CdI2-type SnSe2 | HSE | theoretical direct band gap: 1.86 eV; vs observed: smallest direct gap 1.97 eV (CdI2 type, single crystal, 77 K, allowed direct transitions, optical absorption edge)
monoclinic Pb3Bi(PO4)3 in Cc, monoclinic | r²SCAN0 | theoretical direct band gap: 6.26 eV
half-Heusler HfPdSn | rev-vdW-DF2 | theoretical direct band gap: 1.25 eV
scheelite-type EuWO4 | HSE | theoretical direct band gap: 2.20 eV
PbCuAsS3 in Pmn21, on the r2SCAN structure | PBEsol-1/2 | theoretical direct band gap: 2.12 eV; vs observed: band gap 1.33 eV (295 K)
mixed-valence perovskite CsAuBr3 | HSE06, corrected for spin-orbit coupling | theoretical direct band gap: 1.55 eV; vs observed: optical gap 1.6 eV (distorted perovskite, optical reflectivity)
tetragonal CsO2 in I4/mmm, tetragonal | r²SCANh | theoretical direct band gap: 1.94 eV
calcite-type FeBO3 in R-3c, on the r2SCAN+U structure | B3LYP | theoretical direct band gap: 3.57 eV
cubic Rb2TeI6 | HSEsol | theoretical direct band gap: 2.13 eV
cubic Co3Al2Si3O12 in Ia-3d, cubic | B3LYP | theoretical direct band gap: 4.80 eV
CsErZnSe3 in Cmcm | HSE (remark: 4f levels left out) | theoretical direct band gap: 3.15 eV; vs observed: optical gap 2.56 eV (for the face normal to the 10.9 Å axis, at an unstated temperature, by optical absorption, on a single crystal)
orthorhombic Li2Mo2O5(SeO3)2 in Pmn21, orthorhombic, at the r2SCAN geometry | G0W0 from r²SCAN | theoretical direct band gap: 4.68 eV
MnPS3 in C2/m | PBE0 | theoretical direct band gap: 3.94 eV; vs observed: optical gap 3.0 eV (monoclinic)
tetragonal Cs2PdSe8 in I41/acd, tetragonal | HSE | theoretical direct band gap: 2.22 eV
minium (Pb3O4), at the r2SCAN geometry | B3LYP | theoretical direct band gap: 2.56 eV
tetragonal Sr3Cu2Sc2O5S2 in I4/mmm, tetragonal, at the r2SCAN geometry | PBE0 | theoretical direct band gap: 3.80 eV; vs observed: band gap 3.14 eV (undoped)